Simulation summary

- potassium silver gold fluoride (K2AgAuF8) [Fmmm, orthorhombic]: r²SCAN mean atomic volume 16.8 Å3/atom
- rock-salt CsH [Fm-3m]: r²SCAN mean atomic volume 32.4 Å3/atom [experimental value: volume = 32.40 Å³/atom (diffraction)]